Formula, Symmetry, System, Functional, Remark, Result, experimental value
HfZrGe₂O₈, P2, -, LDA, -, hole effective mass m_h* harmonically averaged over directions 1.616 m_e, -
TiCo2Al, P4/mmm, -, MACE-MPA-0 (machine-learned potential), -, B_0 180 GPa, -
Au₃CuSn₄, P2/m, -, PBE, -, cell volume per atom 22.7 Å³ per atom, -
Sc3InN4, R-3m, -, PBEsol, -, unit-cell edge length a 3.203 Å; c 31.05 Å; density 5.520 g/cm³; mean nearest-neighbour distance 2.243 Å, -
GeSiN2O, Cm, -1% biaxial strain in the (001) plane, PBEsol, -, conduction-band effective mass 0.45 m_e, -
Al2CO, P-6m2, at 9 GPa, LDA, -, "orientationally averaged electronic relative permittivity ε_r,∞ 5.151; zero-frequency electronic refractive index (directional average) 2.269; refractive index difference n_e − n_o 0.091; lowest ω_opt(Γ) (< 0 if imaginary) 322.8 cm^-1", "Al2CO (hexagonal, P63mc) at ambient pressure: refractive index = 2.11 (at 589 nm, in the basal plane)"
Pr₃InN, Pm3̄m, under biaxial strain of -1.6% in the (001) plane, PBEsol, -, density 8.192 g/cm³; mean nearest-neighbour distance 2.598 Å; shortest Pr–X distance (X in the first shell) 2.387 Å; distance from Pr to its farthest first-shell neighbor 2.454 Å; lattice strain perpendicular to the (001) planes 1.161 %, -
PbMgSeTe, P3m1, -, PET-OMAD-S (machine-learned potential), -, cell volume per atom 34.4 Å³ per atom, -
Ga₆P₄SbAs, Pm, under biaxial strain of -2.4% in the (001) plane, LDA, -, conduction-band effective mass 0.18 m_e, -
Fe6TeSe5, R3, at 2 GPa, r2SCAN, -, cell volume per atom 17.8 Å³ per atom, -
GeSiO4, P21, "+3% uniaxial strain along [100], other dimensions held", HSE06@PBE, -, theoretical min. direct gap 6.080 eV, -
YIr₂Si₂, I4/mmm, -, LDA, without LO-TO splitting, highest Γ-point phonon frequency 506 cm^-1, -
LiAgTaNbO6, R3, -1% uniaxial strain along [1-100], HSE06@PBE, -, theoretical electronic band gap 3.98 eV, -
zirconium orthosilicate (ZrSiO₄), F4̄3m, -, PBEsol, -, density 2.171 g/cm³; mean nearest-neighbour distance 1.681 Å; unit-cell edge length a 8.246 Å; average nearest-neighbor distance at the 4-coordinate Zr site 1.942 Å, "ZrSiO4 (zircon (high), I41/amd): density = 4.68 g/cm³"
cubic perovskite lead titanium oxide, -, -, MACE-MPA-0+D3(BJ) (machine-learned potential), -, cell volume per atom 12.3 Å³ per atom, "PbTiO3 (P4mm): volume = 12.67 Å³/atom (158 K, diffraction)"
Mn₆AgZnN₂, P4/mmm, -, SevenNet-0 (machine-learned potential), -, cell volume per atom 12.0 Å³ per atom, -